In experiments on unstrained ZnTe (zinc blende, F-43m), the hole mass is 0.6 m_e (single value).
Q: What does PBE+D3 give for zinc-blende ZnTe (+2% [111] uniaxial strain)?
A: The hole effective mass (harmonic mean over directions) is 0.187 m_0, the E_strained − E_unstrained is 2.603 meV/atom and the axial stress under uniaxial loading (tensile positive) is 1.544 GPa.

Q: What does DFT (PBEsol) give for ordered Hf₀.₅Ti₀.₅C in #123?
A: The N(E) within ~0.2 eV of E_F is 0.151 states/eV per atom, the average Fermi velocity is 5.176 10⁵ m/s, the Hill shear modulus is 185.8 GPa, the isotropic Young's modulus in the Voigt–Reuss–Hill (VRH) scheme is 447.3 GPa, the C11 is 494.5 GPa and the C12 is 151.6 GPa.

Q: What does DFT (r2SCAN) give for LaZn in #166?
A: The unit-cell parameter a is 5.306 Å, the lattice parameter c is 6.492 Å, the D_calc is 6.429 g/cm3, the average distance from each atom to its closest neighbor is 3.246 Å and the mean nearest-neighbour (NN) distance of zinc for a coordination number of 8 is 3.248 Å.

Q: What does DFT (PBE) give for CuAu-ordered GaAlN2 in P-4m2?
A: The hole effective mass (harmonic mean over directions) is 0.519 m_0.

Task: estimate the DFT (PBEsol) result for vacancy-ordered double perovskite cesium hexachloroplumbate(IV) in #225 (remark: without LO-TO splitting).
Answer: ω_max(Γ) 263 cm⁻¹

Task: estimate the DFT (r2SCAN) result for L12 scandium trialuminide ((110)-plane biaxial strain: -4.5%).
Answer: cell volume per atom 16 Å³/atom

As measured, CaAuBi (F-43m) has a volume of 26.80 Å³/atom (diffraction).
Task: estimate the DFT (PBEsol) result for CaAuBi in F-43m.
Answer: cell volume per atom 27 Å³/atom

Task: estimate the PET-OMAD-S (machine-learned potential) result for L12 ScIn₃.
Answer: formation energy from the elements -0.4 eV/atom

Measurements on ZnO (wurtzite, P63mc) at ambient pressure find a hole mass of 0.59 m_e.
Task: estimate the GLLB-SC result for B4 zinc(II) oxide (under 2 GPa pressure).
Answer: hole effective mass (harmonic mean over directions) 0.674 m_0

Task: estimate the DFT (r2SCAN) result for D022 titanium trialuminide.
Answer: basal-plane ρλ 14.02 10⁻¹⁶ Ω m² and product of resistivity and electron mean free path along the c direction 15.27 10⁻¹⁶ Ω m²

Task: estimate the DFT (PBEsol) result for Pd₂CuIn in #187.
Answer: bulk modulus K 138 GPa

Task: estimate the SCAN result for ordered Ge₀.₂₅Si₀.₇₅ in #160.
Answer: cell volume per atom 21 Å³/atom

Q: What does WC give for RhGa3 in Pm-3m (on the lattice of RhAl3) (remark: doubtful)?
A: The average Fermi velocity is 4.641 10⁵ m/s.

Q: What does DFT (PBEsol) give for antifluorite Li2Se in Fm-3m (+1.5% biaxial strain in the (001) plane)?
A: The hole effective mass (harmonic mean over directions) is 0.553 m_0, the Hill shear modulus is 25.99 GPa, the isotropic Young's modulus in the Voigt–Reuss–Hill (VRH) scheme is 61.48 GPa, the E_strained − E_unstrained is 1.812 meV/atom and the mean in-plane normal stress in the tension-positive convention is 1.113 GPa.

Experiment gives CdTe (F-43m) at ambient pressure a volume of 34.01 Å³/atom (diffraction).
Q: What does Stillinger-Weber (force field) give for sphalerite-type cadmium telluride (under 3 GPa pressure)?
A: The cell volume per atom is 31 Å³/atom.

Q: What does PET-MAD-S 1.6 (machine-learned potential) give for WIr₂Al in #123?
A: The C44 is 169.2 GPa, the Poisson's ratio (Hill) is 0.239, the speed of sound (longitudinal, polycrystalline) is 5.008 km s⁻¹, the transverse elastic wave velocity in the polycrystal is 2.934 km s⁻¹ and the Debye temperature derived from elastic moduli is 399.6 K.